Calculated properties

## BaMgF4 (space group Cmc21)
LAK results
theoretical smallest direct gap: 7.91 eV
measured: optical gap 9.5 eV (absorption onset from transmission and excitation spectra)

## orthorhombic CsTmZnTe₃ (space group Cmcm), geometry from r2SCAN plus rVV10 nonlocal correlation
B3LYP results
remark: 4f levels left out
theoretical smallest direct gap: 2.52 eV

## Cs2HfF6 (space group P-3m1)
B3LYP results
theoretical smallest direct gap: 9.45 eV

## antifluorite Mg₂Ge (space group Fm3̄m), at the r2SCAN geometry
DD-RSH-CAM with spin-orbit coupling results
theoretical smallest direct gap: 1.71 eV
measured: smallest direct gap 1.64 eV